First-principles data

[HSEsol] monoclinic ordered Mg0.5Zn0.5O (C2/m, #12), (010) facet, slab thickness = 7.5 Å: computed smallest valence-to-conduction band gap at the same k-point = 2.422 eV; vs experiment: Mg0.5Zn0.5O (alloy, P63mc): band gap 4.5 eV (film)
[HSE06@PBE] orthorhombic HInO2 (Pmn21, #31), (100) facet, slab thickness = 13.3 Å: conduction band minimum below the vacuum level = 4.70 eV
[AM05] TiNbO4, (100) film, about 10 Å thick ({110} on the underlying tetragonal axes): density of states within about 0.2 eV of the Fermi energy = 0.429 states/eV per atom
[vdW-DF-cx] orthorhombic Ge2N2O (Cmc21, #36), (110) facet, slab thickness = 4.9 Å (remark: doubtful: it includes the strain energy of another functional's geometry): surface energy = 1.40 J/m2